Calculated properties

DFT-PBE gives Fe2Pt3AuNi2 (space group Pmm2) a net magnetic moment of 1.12 μB/atom.

DFT-PBEsol predicts that W3Mn3B4 (space group Amm2) (uniaxial [001] strain of +1%) has a volume of 10.0 Å³/atom.

DFT-PBE predicts that InHgAsS3 (space group Cc) (on the lattice of AgHgAsS3) (remark: doubtful: the gap is so narrow that the bands may be crossed or inverted) has a calculated smallest direct gap of 0.123 eV.

DFT-PBE predicts that α-quartz GeO2 (space group P3221) ((0001) in-plane biaxial strain of +1.2%) has a volume of 14.6 Å³/atom. In experiments on unstrained GeO2 (P3121), the volume is 13.54 Å³/atom (298 K, diffraction).

HSE06@PBE predicts that CsO3Cl (space group P21/m) has a calculated smallest direct gap of 7.202 eV.

PET-OMat-S (machine-learned potential) gives Sn2Si (space group P3m1) an elastic constant C44 of 23.99 GPa, a Poisson's ratio (Hill average) of 0.248, a Vickers hardness (empirical estimate) of 4.013 GPa, a longitudinal speed of sound in a polycrystal of 4.080 km/s, a transverse speed of sound in a polycrystal of 2.361 km/s and an elastic Debye temperature of 248.8 K.

PBE+D3 gives K2PbSiO4 (space group Pmmm) a density of states within about 0.2 eV of the Fermi level of 0.256 states/eV per atom.

DFT-PBE predicts that thortveitite-type Mg2As2O7 has a volume of 12.3 Å³/atom. Measurements on it find a volume of 11.77 Å³/atom (diffraction).